Simulation summary

With r²SCAN, we obtain for Cl2F2RbSc (P4/mmm, #123) an electronic part of the relative permittivity (ε_el) of 2.54, a lowest optic-mode frequency ω_opt,min of 62 cm⁻¹, a wavenumber of the highest vibrational mode at the Brillouin zone center with TO–LO splitting of 530 cm⁻¹, a greatest of the three principal refractive indices of 1.68 and a largest principal component of the Born dynamical charge on scandium of 4.04 e.
Calculations on As7NbO13 (R3m, #160) with r2SCAN+D4 yield an energy relative to the most stable decomposition products of 53 meV per atom.
With rev-vdW-DF2, we obtain for BiBr2LiO (P4/nmm, #129) a theoretical band-gap energy of 2.18 eV.
Calculations on NNbS (P21/m, #11) with DD-r2SCANH with spin-orbit coupling yield a theoretical band-gap energy of 1.05 eV.
Calculations on Y2O2(O2) (C2/m) with r2SCAN+rVV10 yield a heat of formation of -3.30 eV/atom.
Calculations on AsHfLiSi (P4/nmm, #129) with r²SCAN yield a current spin polarization P (majority minus minority) of 0.0 %.
Calculations on C2LiLuN4 (C2/m, #12) with r²SCAN yield an electronic part of the relative permittivity (ε_el) of 3.69, a lowest optical phonon frequency at Γ of 108 cm⁻¹ and a wavenumber of the highest vibrational mode at the Brillouin zone center with TO–LO splitting of 2259 cm⁻¹.
Calculations on Pb3S17Zn17 (P3m1, #156) (wavelength: 555, thickness: 200) with GGA-PBEsol yield a colour coordinate b* of -3, a chroma √(a*² + b*²) of 3, a solar-weighted absorptance of a planar surface of 72 %, a daylight transmittance at a film thickness of 200 nm of 2 %, a photon-energy span of the hyperbolic band of 0.25 eV and a ΔR between polarizations at 555 nm of 18 points.
Calculations on BaN2RaZn (P4/mmm, #123) with r2SCAN+rVV10 yield a theoretical density of 6.57 g/cc, an energy relative to the most stable decomposition products of 7 meV per atom and an atomization energy per atom of 3.61 eV/atom.
Calculations on RuTa2W (Fm-3m, #225) with phonons alone in PBEsol, at 300 K, with spin-orbit coupling yield a phonon contribution to the electrical resistivity at room temperature, including spin-orbit effects of 10.66 μΩ cm and an electronic mean free path ℓ at room temperature with spin–orbit interaction of 27.8 nm.
Calculations on O3Rb2Sn2 (Pmmn, #59) with r2SCAN+rVV10 yield a heat of formation of -1.62 eV/atom.
With r²SCAN, we obtain for NaNO3 (P-62c) a heat of formation of -0.96 eV/atom. Experimentally, NaNO3 (R-3c) has a formation enthalpy of -467.9 kJ/mol (298 K).
Calculations on Ag2Na (Fd-3m, #227) with r²SCAN yield an electrical resistivity at 300 K of 6.1 μΩ cm.
Calculations on K2NaAlF6 (Fm-3m) with r²SCAN yield a heat of formation of -3.47 eV/atom.
Calculations on SbSc2 (P4/nmm, #129) with r²SCAN yield a V/N of 23.2 Å³ per atom. As measured, it has a volume of 23.09 Å³/atom (293 K, diffraction).
Calculations on Cl3K (P21/c, #14) with r2SCAN+rVV10 yield a B_0 of 13 GPa.
With r²SCAN, we obtain for AuBaSn3 (I4mm, #107) a theoretical band-gap energy of 0.00 eV.
With Boltzmann equation in r2SCAN, we obtain for O2Pt (Fd-3m, #227) (temperature: 300, grain: 20) an orientation-averaged phonon thermal conductivity at room temperature from r²SCAN Boltzmann transport calculations of 95.15 W m-1 K-1, a lattice thermal conductivity along the least conductive direction at room temperature (BTE, r2SCAN) of 95.15 W m-1 K-1, a κ_L anisotropy (max/min) at room temperature from the r²SCAN phonon BTE of 1.00, a mean phonon Γ/ω at room temperature (r2SCAN BTE) of 0.2 %, a fractional contribution of intermode tunnelling to κ_ph at room temperature from the phonon Boltzmann equation in r2SCAN of 1 % and a κ_L (r2SCAN, T = 300 K, grain size 20 nm) of 9.5 W m-1 K-1.
Calculations on BeLaSi (P63/mmc, #194) with r²SCAN yield a V/N of 20.5 Å³ per atom.
Calculations on HHf3Nb3 (Pmm2, #25) with GGA-PBEsol yield a logarithmic average phonon frequency ω_log of 10.6 meV, a London penetration depth λ_L in the clean limit of 56 nm, a coherence length ξ of the defect-free superconductor of 20 nm, a superconducting gap variation over the Fermi surface of 35 % and a λ × mean-squared phonon energy of 424 meV².
Calculations on Ca2IrH6 (Fm-3m) (element: H) with PBEsol, harmonic yield a PBEsol frequency of the lowest zone-center optical mode (imaginary given as negative) of 165 cm⁻¹, a PBEsol wavenumber of the highest mode at q = 0 with no LO-TO correction of 1791 cm⁻¹, a lowest cell-doubling zone-boundary phonon frequency from PBEsol (imaginary frequencies given as negative) of 73 cm⁻¹, a most negative imaginary-mode wavenumber calculated with the PBEsol functional (0 if none) of 0 cm⁻¹, a maximum lattice vibrational frequency at the PBEsol level of 1791 cm⁻¹ and a ⟨ω_ph⟩ from PBEsol of 754 cm⁻¹.
With r²SCAN, we obtain for CaFH (P-62m, #189) a theoretical smallest direct band-gap energy E_g,dir of 4.29 eV.
Calculations on ZrRh6Si4 (P-6m2) with r²SCAN yield a V/N of 14.1 Å³ per atom.
Calculations on CdLaNaO3 (Imm2, #44) with HSE yield a total magnetic moment per atom of 0.00 μ_B/atom.
Calculations on NbS2Cl2 (C2/m) with optB86b-vdW yield a V/N of 21.6 Å³ per atom. When NbS2Cl2 (C2/m) is measured, the volume is 21.75 Å³/atom (diffraction).
With r²SCAN, we obtain for CdLi2Pd (Fm-3m, #225) a theoretical band-gap energy of 0.00 eV.
With r2SCAN+D4, we obtain for rhombohedral Sb2Se3 a heat of formation of -0.27 eV/atom. In the lab, Sb2Se3 (Pnma) shows a formation enthalpy of -127.7 kJ/mol (298 K).
Calculations on NaO6RbTa2 (Pmm2, #25) with GGA-PBEsol yield a V/N of 12.7 Å³ per atom.
With r2SCAN+rVV10, we obtain for Au3Cd2Ti2 (I4/mmm, #139) a total magnetic moment per atom of 0.00 μ_B/atom.
Calculations on NaP2S6Sb (P21, #4) with r2SCAN+rVV10 yield a theoretical density of 2.93 g/cc, an energy relative to the most stable decomposition products of 8 meV per atom and an atomization energy per atom of 3.48 eV/atom.
With HSE06 with spin-orbit coupling, we obtain for Bi2SnI2 (R-3m) a SOC-included electronic gap at the HSE06 level of 0.00 eV.
Calculations on CsLuZnSe3 (Cmcm) with a calculation of effective masses (r2SCAN on HSE06's structure, without spin-orbit coupling) yield a m_h* along the lightest direction of 0.29 m₀, a hole effective mass in the heaviest direction of 7.11 m₀, a separation ΔE between the top valence band and the next lower band at the hole band edge of 0.09 eV, a smallest vertical gap to the next band up among states near the conduction band edge of 0.26 eV, a minimum splitting between the top two valence bands near the VBM of 0.02 eV and an average effective mass of the heavier carrier (r2SCAN) of 0.70 m₀.